formula & space group & system & functional & remark & theoretical band gap [eV] & experimental value \\
\hline
monoclinic YWN$_3$ & C2/c & at 2.5 GPa & DD-r2SCANH & - & 3.65 & - \\
monoclinic C$_2$H$_8$FN$_4$O$_4$P & Cc & -0.8% axial strain in the [001] direction & HSE06+D3 & - & 6.68 & - \\
monoclinic W$_6$Si$_3$C$_2$N & P2 & +1% (001) biaxial strain, out-of-plane dimension fixed & LDA & - & 0.00 & - \\
1T-SnSe2 & P-3m1 & - & rVV10 & doubtful: the gap is so narrow that the bands may be crossed or inverted & 0.14 & band gap = 1.31 eV (indirect absorption edge at 5-300 K) \\
Cs4Au2AsP & Amm2 & -1.6% uniaxial strain along [100] & M06 & - & 2.06 & - \\
rhombohedral Lu$_3$HfZn$_2$Al$_6$ & R3m & - & r2SCAN & - & 0.00 & - \\
trigonal V$_2$Ru & P$\bar{3}$m1 & - & r2SCAN+SOC & - & 0.00 & - \\
orthorhombic VTe & Cmcm & (001) plane strained biaxially by +1% & HSE12s & - & 0.48 & - \\
tetragonal CdAs$_2$ & I4$_1$22 & - & sX-LDA & - & 0.67 & band gap = 1.0 eV (approximate value, crystalline) \\
Al3B2As5 & Imm2 & on the lattice of Ga3B2As5 & r2SCAN & - & 0.99 & - \\
YRh2GeP & I4mm & - & HSE06 & - & 0.00 & - \\
monoclinic PdNb$_2$Se$_6$ & C2/m & - & r2SCAN+D3(BJ) & - & 0.00 & - \\
monoclinic Fe$_2$As$_2$O$_7$ & P2$_1$/c & with the lattice vectors of Fe$_2$P$_2$O$_7$ & LDA & - & 0.00 & - \\
tetragonal TaRe$_2$Ga & P4/mmm & - & r2SCAN & - & 0.00 & - \\
tetragonal Zr$_2$Pt$_2$GaBi & I$\bar{4}$2d & (110) plane strained biaxially by +2% & HSE06 & - & 1.05 & - \\
monoclinic ordered SnS$_{0.5}$Se$_{1.5}$ & Cm & Cm-ordered, unlike-pair fraction 50% & rVV10 & - & 0.94 & - \\
tetragonal Y$_2$Ga$_2$Ge$_2$N & I4/mmm & - & MS0 & - & 0.00 & - \\
rhombohedral WCo$_3$ & R$\bar{3}$m & - & BEEF-vdW & - & 0.00 & - \\
CsLaCdTe3 & Cmcm & -0.75% uniaxial strain along [100] & B3LYP & - & 2.85 & - \\
rhombohedral AgScSeS & R3m & with the lattice vectors of AgInSeS & HSEsol & - & 2.10 & - \\
monoclinic ordered LaTa$_{0.5}$Nb$_{0.5}$O$_4$ & C2 & (100) plane strained biaxially by +1.6% & GW (G0W0 from HSE06) & - & 6.11 & - \\
orthorhombic CaGe$_2$Te$_3$ & Immm & - & DD-RSH-CAM & - & 0.98 & - \\
cubic CaIn$_5$O$_8$ & F$\bar{4}$3m & at 10 GPa & HSE06 & - & 0.00 & - \\
YCuO3 & Pm-3m & - & PBEsol & - & 0.00 & - \\